Ga$_{3}$N$_{2}$P (I$\bar{4}$m2)
functional: N12
remark: doubtful: the gap is so narrow that the bands may be crossed or inverted
calculated band gap: 0.09 eV

CdBr3 (C2)
functional: HSE12
calculated band gap: 3.97 eV

BaTiMnSb2O (Pmmm)
functional: AM05+SOC
calculated band gap: 0.00 eV

brownmillerite In$_{2}$O$_{5}$Sr$_{2}$ (Ima2), (100) plane strained biaxially by +2.4%
functional: SCAN+rVV10
calculated band gap: 1.39 eV

Cl$_{2}$HgO$_{2}$Sr$_{2}$ (C2/m), (001) plane strained biaxially by +1%, remaining dimensions unchanged
functional: LAK
calculated band gap: 3.98 eV

Al$_{6}$NiPt$_{4}$Rh (I4/mmm)
functional: rev-vdW-DF2
calculated band gap: 0.00 eV

La$_{2}$MgNZn (P4/mmm), at 3 GPa
functional: DFT-PBEsol
calculated band gap: 0.00 eV

Ba$_{2}$O$_{4}$Pd (Cmmm)
functional: DFT-HSE06
calculated band gap: 1.73 eV

Al$_{3}$GaN$_{4}$ (P$\bar{4}$m2), (001) plane strained biaxially by -3.6%
functional: DFT-r2SCAN
calculated band gap: 3.57 eV
lab value: Al0.75Ga0.25N (alloy, wurtzite, P63mc): band gap = 5.25 eV (film, 300 K, deep-UV photoluminescence)

InSiTe$_{3}$ (P$\bar{3}$1m), (0001) plane strained biaxially by +0.8%
functional: HSE06+D3
calculated band gap: 1.04 eV

Sc$_{2}$SeTe (R$\bar{3}$m)
functional: HSE12
calculated band gap: 0.00 eV

KMg$_{4}$Sb$_{3}$ (R$\bar{3}$m), (0001) plane strained biaxially by +3%
functional: DD-r2SCANH
calculated band gap: 1.44 eV

Mg$_{2}$O$_{8}$P$_{2}$Sr (R$\bar{3}$)
functional: r2SCAN+D4
calculated band gap: 6.45 eV

Sr2Ir3Cu (R-3m)
functional: HISS
calculated band gap: 0.00 eV

GaOSe$_{2}$Y (P4/nmm)
functional: DFT-HSE06
calculated band gap: 1.77 eV

Ir$_{3}$LaPt$_{2}$ (P6/mmm)
functional: PBEsol+U
calculated band gap: 0.00 eV

Al$_{2}$CaO$_{4}$ (P2$_{1}$/m), -1.2% axial strain in the [100] direction
functional: B1WC
calculated band gap: 6.65 eV

stannite CdCu$_{2}$GeTe$_{4}$
functional: MN15
calculated band gap: 2.01 eV

In2Ga2As3P (R3m)
functional: DFT-PBEsol
calculated band gap: 0.00 eV

CaLa2Ni2 (P2/m)
functional: PBEsol+DMFT
calculated band gap: 0.00 eV

In$_{2}$LaN$_{5}$Sc$_{2}$ (C2/m), same cell size and shape as YSc$_{2}$In$_{2}$N$_{5}$
functional: DFT (LDA)
calculated band gap: 1.23 eV

L12 Rh$_{3}$V, +1.5% axial strain in the [111] direction
functional: DFT-HSE06
calculated band gap: 0.00 eV

O$_{6}$SeTe (R$\bar{3}$), +2.4% axial strain in the [0001] direction
functional: DFT-HSE06
calculated band gap: 2.36 eV

Cd$_{2}$MgSeTe$_{2}$ (Imm2)
functional: r2SCAN0
calculated band gap: 2.75 eV

BaSr3Al8 (P3m1)
functional: HISS+SOC
calculated band gap: 0.00 eV

BrCl$_{5}$Cs$_{2}$Si (I4mm)
functional: PBEsol+D3
calculated band gap: 2.70 eV

TaZr2S6 (P-3m1), on the lattice of TaZr2Se6
functional: rVV10
calculated band gap: 0.00 eV

FI$_{2}$KSn (P2$_{1}$/m)
functional: evGW@r2SCAN
calculated band gap: 4.51 eV

InLiMoOs (F$\bar{4}$3m)
functional: DFT-HSE06
calculated band gap: 0.00 eV

Al$_{2}$GaN$_{3}$ (P$\bar{3}$m1), at 2 GPa
functional: DSH
calculated band gap: 4.93 eV
lab value: Al2GaN3 (alloy, P63mc): band gap = 4.87 eV (film, optical transmittance and reflectance)

MgY2ZrN4 (I-42m), on the lattice of MgIn2ZrN4
functional: PBE0
calculated band gap: 3.61 eV

Ge$_{3}$Si$_{5}$ (P$\bar{4}$3m)
functional: DFT-HSE06
calculated band gap: 1.08 eV